First-principles data

According to GGA-PBEsol, HfPtSi in F-43m (on the lattice of TiPtSi) has a lowest ω_opt(Γ) (< 0 if imaginary) of 222.6 cm^-1.

At the r²SCAN level, akimotoite (MgSiO3) (under biaxial strain of +3% in the (0001) plane) shows an E_strained − E_unstrained of 27.20 meV/atom and a mean in-plane stress (negative in compression) of 15.86 GPa.

At the r²SCAN level, ordered Sn0.5Ge0.5S in Cm (remark: doubtful: it relaxed to a cell whose proportions differ from the given one's by over 8%; without LO-TO splitting) shows an ω_max(Γ) of 255 cm^-1.

According to HSE, CuAu-ordered AlGaAs2 in P-4m2 (-0.5% uniaxial strain along [100]) has a calculated energy band gap of 1.9 eV.

According to HSE06@PBE, ordered LiCl0.8Br0.2 in Immm (under biaxial strain of -1.2% in the (010) plane) has a calculated smallest direct gap of 6.923 eV.

According to GGA-PBEsol, Fe3Si in Fm-3m (5 GPa) has a volume per atom of 10 Å^3/atom. Experimentally, Fe3Si (Fm-3m) at ambient pressure has a volume of 11.24 Å³/atom (diffraction).

According to MACE-MPA-0+D3(BJ) (machine-learned potential), KScSTe in R3m (uniaxially strained by +0.75% along [11-20]) has an E_strained − E_unstrained of 0.282 meV/atom and a uniaxial stress (tension positive) of 0.451 GPa.

According to PET-OMAD-S (machine-learned potential), Zr3Si5C4Ge4 in Pm has a volume per atom of 15 Å^3/atom.

At the HSE level, WMoTe4 in P-6m2 (+3% biaxial strain in the (0001) plane) shows a calculated smallest direct gap of 1.153 eV.

At the GGA-PBEsol level, NbNiAl2 in I-4m2 (under biaxial strain of +1.5% in the (001) plane) shows a calculated energy band gap of 0.0 eV.

At the GGA-PBEsol level, Fe4PtNi5 in P2/m (under biaxial strain of -3% in the (100) plane) shows a largest Ni–ligand distance in the first coordination shell of 2.627 Å and an out-of-plane strain normal to (100) of 2.208 %.

According to GGA-PBEsol, Zr4Nb2C3N3 in P-3m1 (ordered P-3m1 structure with 17% unlike-atom pairs) has a D_calc of 7.406 g cm⁻³, a ⟨dNN⟩ of 2.262 Å, a unit cell dimension a of 3.217 Å and a c-axis lattice parameter of 15.73 Å.

According to r²SCAN, Mn3IrAl3Sn in P-6m2 has an electronic density of states near the Fermi level (within about 0.2 eV) of 0.743 states/eV per atom, a spin polarisation of the electronic states near the Fermi level of -47.83 % and a highest spin magnetic moment among all atomic sites of 3.317 Bohr magnetons.

According to GGA-PBEsol, ScCd in Pm-3m (at the lattice parameters of ScAg) has a ⟨dNN⟩ of 2.928 Å and an avg. NN distance at the Cd site (8 neighbors) of 2.928 Å.

At the GGA-PBEsol level, ordered Cd0.5Hg0.5Te in P3m1 (under biaxial strain of +1% in the (0001) plane) shows a unit cell dimension a of 4.631 Å, a c-axis lattice parameter of 7.460 Å, a D_calc of 6.810 g cm⁻³, a ⟨dNN⟩ of 2.820 Å, a minimum first-shell distance around Hg of 2.829 Å and a largest Hg–ligand distance in the first coordination shell of 2.830 Å.

At the MACE-MPA-0 (machine-learned potential) level, Sn2Pb3Si3 in P3m1 shows a stiffness matrix element C44 of 9.59 GPa.